crystal; symmetry; case; expt.; method; remark; result
AlTiTaO6; No. 102; (100) surface plane, 9.2 Å thin film; -; PBEsol; -; surface formation energy 1.1 J/m^2
La3AuGa3Ge2; No. 189; (10-10) surface plane, 12.6 Å thin film; -; vdW-DF2; doubtful: it includes the strain energy of another functional's geometry; surface formation energy 0.6 J/m^2
Sc3Bi2Se; No. 12; molybdenum substitutional on bismuth (site 2 of 3), substitution level 1/12; -; HSE06; -; density of states N(E) averaged over approximately E_F ± 0.4 eV 0.241 states/eV per atom
Pb5STe4; No. 12; (010) surface plane, 6.7 Å thin film; -; HSE06; -; ionization potential (IP) 4.6 eV
SC16 GaAs; No. 205; bromine substitutional on arsenic, substitution level 1/16; -; r²SCAN; -; "unit-cell edge length a 7.005 angstrom; doped-site bond distance d_avg, averaged over the 4 nearest neighbours 2.901 angstrom; ΔV/V (per-atom volumes) 1.905 %"
Sc5SiS4; I4/m; (110) surface, 5.8 Å film; -; PBEsol; -; density of states N(E) averaged over approximately E_F ± 0.2 eV 0.457 states/eV per atom
YAgOSe; No. 166; (11-20) surface plane, 3.9 Å thin film; -; r²SCAN+rVV10; -; electron affinity (EA) 3.8 eV
LiAuC2; No. 187; (11-20) surface plane, 16.9 Å thin film; -; r²SCAN; -; surface formation energy 0.3 J/m^2
SrRh6GeAs3; No. 187; antimony substitutional on arsenic, substitution level 1/9; -; v2-sregTM; -; density of states N(E) averaged over approximately E_F ± 0.4 eV 0.470 states/eV per atom
In3NSb2; I-4m2; (100) surface, 6.3 Å film; -; PET-OMat-S (machine-learned potential); -; surface formation energy 0.3 J/m^2
CaGe2As2; R-3m; sheet, 3 layers; -; HSEsol; -; electron affinity (EA) 3.7 eV
CaPd2In7; No. 139; -; -; PET-OMat-S (machine-learned potential); -; incompressibility 54 GPa
Ag8P; No. 139; -; -; HSE12s; -; calculated band gap E_g 0.0 eV
YAgCuIn; No. 216; -; -; PBEsol; -; calculated band gap E_g 0.0 eV
TlHfS2Cl; No. 11; (100) surface plane, 16.0 Å thin film; -; r²SCAN; -; electron affinity (EA) 4.0 eV
TiNb2; I4/mmm; (001) surface, 9.6 Å film; -; MACE-MPA-0 (machine-learned potential); -; surface formation energy 2.2 J/m^2
Rh5AgIn4; No. 123; (101) surface plane, 6.2 Å thin film; -; r²SCAN; -; surface formation energy 1.9 J/m^2
Hf4AuC2S; No. 187; neutral carbon monovacancy, simulation box of 32 atoms; -; PBEsol; -; density of states N(E) averaged over approximately E_F ± 0.4 eV 0.449 states/eV per atom
TiZnGa; No. 194; -; -; SCAN+rVV10; -; density of states N(E) averaged over approximately E_F ± 0.4 eV 0.395 states/eV per atom
MnFe2CoNi2; No. 123; (110) surface plane, 3.4 Å thin film; -; PBEsol; doubtful; largest atomic spin magnetic moment 3.720 μB
ZrNb2C2; No. 71; (100) surface plane, 8.1 Å thin film; -; r²SCAN+SOC; -; work function 3.4 eV
L21 MnCu2Al; -; -; a = 5.949 Å; PBEsol; -; unit-cell edge length a 5.848 angstrom
Sb2Se3; P21/m; (010) surface, 4.0 Å film; Sb2Se3 (Pnma): electron affinity 4.15 eV; optB88-vdW; -; electron affinity (EA) 3.8 eV
Ti2VO4; No. 43; -; -; r²SCAN; "doubtful; without LO-TO splitting"; highest phonon wavenumber at q = 0 (without LO–TO splitting) 552 cm-1
NbCoSi; P4/nmm; (001) surface, 6.2 Å film; -; vdW-DF-cx; -; density of states N(E) averaged over approximately E_F ± 0.2 eV 0.755 states/eV per atom
TaNi3; No. 194; vanadium substitutional on tantalum, substitution level 1/6; -; HSE06; -; substitution energy E_sub 0.8 eV
Hg2SSe; No. 122; (110) surface plane, 8.5 Å thin film; -; r²SCAN; -; ionization potential (IP) 5.6 eV
Sn2HfF8; -; nanosheet; -; PBEsol; -; "calculated largest spacing between adjacent energy levels near the Fermi level 4.694 eV; calculated HOMO-LUMO energy gap ΔE_HL 4.694 eV"
TaCo6Ga; No. 123; -; -; PBEsol; doubtful; electron spin polarization in an energy window around E_F -50.88 %
V2Sn2S3Se5; No. 8; nanosheet, 2-layer-thick film; -; LDA; doubtful; work function 5.8 eV
LaPd2GaGe; No. 129; (100) surface plane, 8.6 Å thin film; -; HSE06; -; work function 3.9 eV
3R-CuAlO2; -; rhenium substitutional on copper, substitution level 1/16; -; PBEsol; -; "total spin moment m_s of the cell 4 μB; largest atomic spin magnetic moment 1.824 μB"